With r2SCAN+rVV10, we obtain for InS₅TbZr (Pnma, no. 62) an atomic volume of 21.9 Å³/atom.

With r2SCAN+rVV10, we obtain for In₂O₆SnZn (Pcca, no. 54) an atomic volume of 12.3 Å³/atom.

Calculations on Bi₄Pd₃Rh₂ (Cmcm, no. 63) with r2SCAN+rVV10 yield an atomic volume of 20.4 Å³/atom.

Calculations on O₅VZn₃ (P2₁, no. 4) with r2SCAN+U yield an atomic volume of 13.1 Å³/atom.

With BEEF-vdW, we obtain for D019 Ni₃Zr an atomic volume of 13.4 Å³/atom. When Ni3Zr (P63/mmc) is measured, the volume is 13.27 Å³/atom (diffraction).

With r2SCAN, we obtain for AgGaS₂ (I4/mcm, no. 140) an atomic volume of 20.1 Å³/atom. When AgGaS2 (I-42d) is measured, the volume is 21.30 Å³/atom (diffraction).

Calculations on Li2AuSiO4 (C2/c) with r2SCAN yield an atomic volume of 11.2 Å³/atom.

With r2SCAN, we obtain for CaGe₄In₃ (P-3m1, no. 164) an atomic volume of 26.0 Å³/atom.